Computed values

Calculations on CaCuS2 (P4/mmm, tetragonal) with DFT-PBE yield a volume of 20.1 Å³/atom. Calculations on InGaCdO4 (R3m, rhombohedral) with DFT (LDA) yield a volume of 12.5 Å³/atom. Calculations on HfTeSe (P3m1, trigonal) with PBE+D3(BJ) yield a volume of 26.5 Å³/atom. With PET-OMAD-S (machine-learned potential), we obtain for ordered Sc0.4Ga0.2Al0.4N (R3m, rhombohedral) a volume of 12.1 Å³/atom. With DFT-r2SCAN, we obtain for Ge9Sn2Si (Cm, monoclinic) a volume of 24.5 Å³/atom. With PET-OMat-S (machine-learned potential), we obtain for ordered W0.5Mo0.5 (R3, rhombohedral) (ε_[1-100] = -0.5%, uniaxial) a volume of 16.2 Å³/atom. Calculations on La2PdNiGa4 (Amm2, orthorhombic) (ε_[010] = +0.5%, uniaxial) with DFT-PBEsol yield a volume of 20.0 Å³/atom. With SevenNet-0 (machine-learned potential), we obtain for Fe3Co3O8 (R-3m) a volume of 10.9 Å³/atom. Calculations on ordered SnSe0.5Te0.5 (P4/mmm, tetragonal) with DFT-PBEsol yield a volume of 28.8 Å³/atom. With SCC-DFTB (tight binding), we obtain for R8 silicon (at a pressure of 7.5 GPa) a volume of 17.0 Å³/atom. In experiments on Si (Fd-3m) at ambient pressure, the volume is 20.02 Å³/atom (diffraction). Calculations on Mg3SSe2 (P-3m1, trigonal) with DFT-r2SCAN yield a volume of 19.4 Å³/atom. Calculations on ordered GeS0.25Se0.75 (P4/mmm, tetragonal) with PET-MAD-S 1.6 (machine-learned potential) yield a volume of 21.8 Å³/atom. With MACE-MPA-0 (machine-learned potential), we obtain for RbMoIn2F6 (Fm-3m, cubic) a volume of 21.0 Å³/atom. Calculations on ordered PbHf0.5Ti0.5O3 (P4mm, tetragonal) ((001) in-plane biaxial strain of +2%) with PET-OMat-S (machine-learned potential) yield a volume of 14.1 Å³/atom. With SevenNet-0 (machine-learned potential), we obtain for CaCuTiO4 (I4mm, tetragonal) a volume of 11.1 Å³/atom. With PET-OMAD-S (machine-learned potential), we obtain for FeSi-type ruthenium monosilicide a volume of 12.9 Å³/atom.